First-principles data

compound	space group	case	functional	remark	result	lab value
Mn6SnBi	P-6m2	-	PBEsol	-	net spin moment 1.31 Bohr magnetons per atom	-
tetragonal ordered Mg0.5Zn0.5O	I41/amd	+0.5% axial strain in the [100] direction	PBEsol	without LO-TO splitting	maximum zone-center phonon frequency (no LO-TO splitting) 495 cm⁻¹	-
orthorhombic ordered Ta0.75Nb0.25C	Cmmm	-	SCAN	doubtful: it includes the strain energy of another functional's geometry	formation energy from the elements -0.63 eV/atom	-
cubic CsHfF3	Pm-3m	-	PBEsol	-	DOS near EF (about ±0.2 eV) 0.822 states/eV per atom; single-crystal elastic constant C11 132.7 GPa; single-crystal elastic constant C12 41.59 GPa; single-crystal elastic constant C44 -13.81 GPa	-
hcp Ru	P63/mmc	at 5 GPa	PBEsol	-	cell volume per atom 13.1 Å^3/atom	Ru (P63/mmc) at ambient pressure: volume 13.55 Å³/atom (diffraction)
rhombohedral GaP	R-3m	(10-10)-plane biaxial strain: -2.4%, cell clamped out of plane	PBE	-	calculated energy band gap 0.76 eV	unstrained GaP (phase not stated): band gap 2.2 eV (indirect, at 0 or 4 K)
trigonal CaGeMoO6	P312	in the SrGeMoO6 lattice	PET-MAD-S 1.6 (machine-learned potential)	-	single-crystal elastic constant C44 23.49 GPa; ν_VRH 0.301; isotropic aggregate VP 5.646 km/s; S-wave velocity of the polycrystalline material 3.010 km/s; Debye temperature from elastic wave velocities 422.3 K	-
cubic CdRh2O4	Fd-3m	-	HSE06	-	calculated energy band gap 2.75 eV	-
rhombohedral ordered Hf0.2Zr0.8O2	R-3m	at 20 GPa	PBEsol	-	me* 0.73 m0	-
Hf3N4	Fd-3m	-	SCAN	-	cell volume per atom 12.9 Å^3/atom	Hf3N4 (I-43d): volume 10.75 Å³/atom (diffraction)
wurtzite ZnS	P63mc	-	HSE06@PBE	-	calculated energy band gap 3.46 eV	band gap 3.91 eV (2H, 2 K, gap at Gamma)
δ-WN	P-6m2	at 16 GPa	r2SCAN	-	softest optical mode frequency at q = 0 (negative if unstable) 506.7 cm⁻¹	-
rhombohedral Rb4EuMg3F12	R-3m	-	PBE+U	-	cell volume per atom 17.4 Å^3/atom	-
wurtzite CdSe	P63mc	-1% axial strain in the [0001] direction	rev-vdW-DF2	without LO-TO splitting	maximum zone-center phonon frequency (no LO-TO splitting) 181 cm⁻¹	-
orthorhombic CuCoNi2Al4	Pmmm	-1% axial strain in the [010] direction	PET-OMat-S (machine-learned potential)	-	cell volume per atom 12.2 Å^3/atom	-
Cu3Al2	C2/m	-	RPBE	-	cell volume per atom 13.3 Å^3/atom	-
rock-salt SrTe	Fm-3m	-2.4% equibiaxial strain in (111)	PBE+D3	-	average high-frequency dielectric constant 6.255; orientationally averaged refractive index in the long-wavelength limit 2.501; double refraction (ne − no) 0.014	unstrained SrTe (Fm-3m): refractive index 2.41 (at 589 nm)
BiSbSe3	-	ultrathin sheet	HSE06@PBE	-	calculated lowest direct band-gap energy E_dir 1.303 eV	-
thiospinel CuTi2S4	Fd-3m	-	LDA	-	cell volume per atom 17.0 Å^3/atom	volume 17.89 Å³/atom (293 K, diffraction)
orthorhombic SrHgPBr	Pmm2	-1% axial strain in the [010] direction	PBE+D3(BJ)	-	lattice constant a 4.545 Å; b-axis lattice constant 5.858 Å; lattice constant c 4.347 Å; ρ 5.726 g/cm3; mean NN distance 2.759 Å; shortest Br nearest-neighbour distance 3.089 Å	-
trigonal ordered Ti0.5Zr0.5S2	P3m1	+1.5% axial strain in the [11-20] direction	GLLB-SC	doubtful	me* 1.02 m0	-
orthorhombic Mn2Hf2Ti2Si5	Ibam	-	PBE	-	maximum local spin moment 1.820 μB	-
wurtzite GaN	-	-	r2SCAN	-	cell volume per atom 11.4 Å^3/atom	volume 11.52 Å³/atom (diffraction)
monoclinic NaMg4LaAs4	P2/m	-	HSE06@PBE	-	calculated energy band gap 1.45 eV	-
trigonal Cu2ZrP2	P-3m1	+2.4% axial strain in the [0001] direction	PET-OMAD-S (machine-learned potential)	-	cell volume per atom 15.2 Å^3/atom	-
tetragonal CsO2	-	-3.6% equibiaxial strain in (001)	PBEsol	-	DOS near EF (about ±0.2 eV) 2.088 states/eV per atom; ⟨vF⟩ 1.034 10⁵ m/s; energy difference ΔE with respect to the unstrained lattice 13.64 meV/atom; average in-plane stress (tensile positive) -2.686 GPa	-
MoVS4	-	ultrathin sheet, uniaxial strain of -1.6% in the sheet plane, transverse to the shortest primitive vector	PBEsol	-	work function 5.94 eV	-
tetragonal ordered RbCl0.5Br0.5	P4/mmm	-1.5% equibiaxial strain in (001)	HSE06@PBE	-	calculated energy band gap 5.22 eV	-
tetragonal ordered Ga0.6Al0.4P	I-4m2	-	PBE	-	ρ 3.326 g/cm3; mean NN distance 2.383 Å; lattice constant a 3.897 Å; lattice constant c 27.49 Å; avg. NN distance at the P site (4 neighbors) 2.384 Å	-
rhombohedral LiBiO3	R-3c	-	PBE+rVV10L	-	cell volume per atom 12.4 Å^3/atom	-
InGaTe2	I4cm	-	vdW-DF-cx	doubtful: it includes the strain energy of another functional's geometry	formation energy from the elements -0.32 eV/atom	-
In3GaAl2P6	P3m1	-	PBEsol	-	me* 0.13 m0	-